First-principles data

Within PBEsol, Ru: the Ru(0001) surface with 3 N and 2 H added, structure b0625f is found to have an energy change from the start of -1.11 eV.
Ca2Ti2O5Cl2 (space group I4/mmm) was studied in HSE06 hybrid DFT, where its calculated minimum vertical gap between the valence and conduction bands equals 4.31 eV.
B33 HfPt (space group Cmcm) was studied in DFT (PBE), where its magnetic moment per atom equals 0.00 μB per atom.
Rh6AgGe3As (space group P-6m2) was studied in r2SCAN meta-GGA, where its mean atomic volume equals 15.0 Å³ per atom.
NiPt2Zn(1 0 0) surface (space group P4/mmm) was studied in DFT (PBE), where its surface energy γ equals 1.73 J/m².
Within PET-MAD, LaThN2 (space group I41/amd) (temperature: 2400) is found to have a mean linear thermal expansion coefficient from 300 to 2400 K by molecular dynamics with a universal interatomic potential of 11.3 ppm/°C and a difference between the highest and lowest axial thermal expansion coefficients over 300–2400 K from molecular dynamics with a universal machine-learning potential of 1.1 ppm/°C.
Within r2SCAN+U, KNi2MnO6 (space group R-3) is found to have a mean atomic volume of 13.4 Å³ per atom.
Ca6TeO6(O2)3 (space group R-3) was studied in HSE06 hybrid DFT, where its calculated band gap equals 4.06 eV.
SrHg2F6 (space group P-3m1) was studied in r2SCAN meta-GGA, where its magnetic moment per atom equals 0.00 μB per atom.
Within PBEsol, Si: silicon with 1 As added and 3 Si removed, in charge state −1, structure aa5968 is found to have an energy change from the start of -0.80 eV.
LiIn(CO3)2 (space group R-3) was studied in HSE06 hybrid DFT, where its calculated minimum vertical gap between the valence and conduction bands equals 6.24 eV.
As measured, InCl (P213) has a volume of 29.56 Å³/atom (diffraction). Within r2SCAN+rVV10, indium monochloride (InCl) (space group P63/mmc) is found to have a mean atomic volume of 38.8 Å³ per atom.
Within HSE (33% exact exchange) defect energies in mass action, GaP:Zn (N_Zn = 10^17 cm⁻³, T_growth = 900 °C, anion share = 0) is found to have a base-10 logarithm of the hole concentration per cm³ of 16.97.
Within optB86b-vdW, Te2SeI2 (space group R-3m) is found to have a magnetic moment per atom of 0.00 μB per atom.
Within DD-r2SCANH with spin-orbit coupling, CsInO2 (space group I-42d) is found to have a calculated band gap of 4.67 eV.
Within r2SCAN meta-GGA, interstitial H in Ba2Pt (space group Pnma) is found to have a binding energy Eb of one inserted H atom of 0.41 eV, a volume change on inserting one H atom of -9.2 Å³ and a change in total magnetization of the cell upon insertion of one H atom of 0.00 Bohr magnetons.
samarium monoaluminate (SmAlO3) (space group R-3c) was studied in r2SCAN meta-GGA (remark: 4f levels left out), where its calculated minimum vertical gap between the valence and conduction bands equals 5.20 eV.
TiMoGeC (space group P3m1) was studied in r2SCAN meta-GGA, where its calculated band gap equals 0.00 eV.
Ti3Ge (space group I-4) was studied in DFT (PBEsol), where its magnetic moment per atom equals 0.00 μB per atom.
Within r2SCAN, gallium-doped silicon grown at 900 °C with a dopant concentration of 10^20 cm⁻³ is found to have a base-10 logarithm of the hole concentration per cm³ of 20.00, a log₁₀ of the charge carried by compensating defects in e per cm³ of 12.02 and a chemical-potential supersaturation of -0.0435 eV.
lead bismuth oxybromide (PbBiO2Br) (space group Cmcm) was studied in HSE06+D3, where its ΔHf equals -1.23 eV/atom.
TiTeSe4 (space group Cmcm) was studied in optB86b-vdW, where its mean atomic volume equals 25.9 Å³ per atom.
PdTl(2 1 1) surface (space group Pm-3m) was studied in r2SCAN+rVV10, where its surface energy γ equals 0.91 J/m².
MgAu9(0001) surface (space group P-3m1) was studied in r2SCAN meta-GGA, where its surface energy γ equals 0.84 J/m².
Experiment gives TiSe2 (hexagonal, P-3m1) a density of 5.26 g/cm³. Within rev-vdW-DF2, TiSe2 (space group P63mc) is found to have a mass density of 5.20 g/cm³, an energy above the convex hull of competing phases of 9 meV per atom and a density of states at the Fermi level of 0.33 per eV per atom.
Within DFT (PBE), SrPd3 (space group Pm-3m) is found to have a mass density of 8.82 g/cm³, a cohesive energy of the solid of 3.54 eV/atom and a density of states at the Fermi level of 0.81 per eV per atom.
Ti3Ir9Pt6H2(0 1 0) surface (space group C222) was studied in r2SCAN meta-GGA, where its surface energy γ equals 0.83 J/m².
YAg(1 0 0) surface (space group Pm-3m) was studied in DFT (PBE), where its surface energy γ equals 1.17 J/m².
SrBe2Si2O7 (space group Pmn21) was studied in DFT (PBEsol), where its magnetic moment per atom equals 0.00 μB per atom.
Within r2SCAN+rVV10, AcPtSn (space group P63/mmc) is found to have a mean atomic volume of 27.4 Å³ per atom.
CsCl-type VMn was studied in r2SCAN+rVV10, where its ΔHf equals -0.23 eV/atom.
MoGeB (space group Cmcm) was studied in r2SCAN+rVV10, where its magnetic moment per atom equals 0.00 μB per atom.